## Ga2Si2O7 (C2/c)
HSE06 results
theoretical Eg^dir: 5.94 eV
theoretical Eg (with SOC): 5.94 eV
calculated density: 4.18 g/cc
energy relative to the most stable decomposition products: 36 meV/atom

## Ba3Si4H2 (C2/c)
HSE06 results
theoretical Eg^dir: 1.32 eV

## OsPS (P2_1/c)
HSE06 results
theoretical Eg^dir: 2.08 eV
theoretical Eg (with SOC): 1.57 eV

## MgNi3O7 (R-3c)
HSE06 results
theoretical Eg^dir: 2.69 eV

## (NO)F·4HF (Cc)
HSE06 results
theoretical Eg^dir: 5.76 eV

## SrMg3SiN4 (P42/m)
r2SCANh results
theoretical Eg^dir: 3.94 eV
calculated density: 3.65 g/cc
energy relative to the most stable decomposition products: 14 meV/atom

## TbPoF (P213)
HSE06 results
remark: 4f levels left out
theoretical Eg^dir: 2.92 eV

## Mn3GeO8 (Pmmm)
HSE06 results
theoretical Eg^dir: 1.73 eV
theoretical Eg (with SOC): 1.69 eV
calculated density: 5.53 g/cc
energy relative to the most stable decomposition products: 2 meV/atom

## MoO3 (Cm)
HSE06 results
theoretical Eg^dir: 3.83 eV
observed: MoO3 (orthorhombic alpha-MoO3, Pnma): smallest direct gap 3.2 eV (nanostructure, diffuse reflectance spectroscopy)

## MgIn3SnP5 (Cm)
HSE06 results
theoretical Eg^dir: 1.24 eV

## BSe (P6_3/mmc)
HSE06+D3 results
theoretical Eg^dir: 3.58 eV
theoretical Eg (with SOC): 2.10 eV
calculated density: 4.83 g/cc
energy relative to the most stable decomposition products: 26 meV/atom

## CoSbS (P2_13)
r2SCAN+rVV10 results
theoretical Eg^dir: 0.99 eV
observed: CoSbS (Pbca): band gap 0.69 eV (thermal gap from high-temperature resistivity, Arrhenius fit of resistivity)

## Hg3UO6 (R-3)
HSE06 results
theoretical Eg^dir: 3.50 eV
theoretical Eg (with SOC): 3.17 eV

## AlGe2Si2As (Pmn2_1)
HSE06 results
theoretical Eg^dir: 1.18 eV

## MgZn2P2 (P-3m1)
HSE06 results
theoretical Eg^dir: 2.18 eV

## Sr2GaNbO6 (I4/m)
HSE06 results
theoretical Eg^dir: 4.96 eV
observed: band gap 3.8 eV (powder, diffuse reflectance)